Simulation summary

TlCuMn2Te3 in Cmme
functional: r2SCAN+rVV10
E_f: -0.34 eV/atom

trigonal barium cobalt niobate (Ba3CoNb2O9) in P-3m1, no. 164
functional: r2SCAN+U
E_f: -3.06 eV/atom

Mn3CoH5 in C2/c
functional: r2SCAN
E_f: 0.02 eV/atom

tetragonal BaBiCuS3 in P4/nmm, no. 129
functional: r2SCAN
E_f: -1.03 eV/atom

orthorhombic Ba2LaInSe5 in Cmc21, no. 36
functional: r2SCAN
E_f: -1.95 eV/atom

tetragonal Y2Tc3NiB4 in P-4m2, no. 115, non-spin-polarized
functional: r2SCAN+rVV10
E_f: -0.40 eV/atom

trigonal Cs2Ba2V3F12 in P-3, no. 147
functional: r2SCAN+rVV10
E_f: -3.43 eV/atom

CdCl2-type ferrous chloride
functional: r2SCAN
E_f: -1.10 eV/atom
expt.: formation enthalpy -341.8 kJ/mol (298 K, review of thermochemical data)

cubic Co6NiIr in Fm-3m, no. 225
functional: r2SCAN
E_f: 0.01 eV/atom

K4Li2HgS4 in I4/mmm
functional: r2SCAN+rVV10
E_f: -1.22 eV/atom

GeH4 in I213
functional: r2SCAN+rVV10
E_f: 0.14 eV/atom

tetragonal Eu2BiO2 in I4/mmm, no. 139
functional: r2SCAN
E_f: -2.42 eV/atom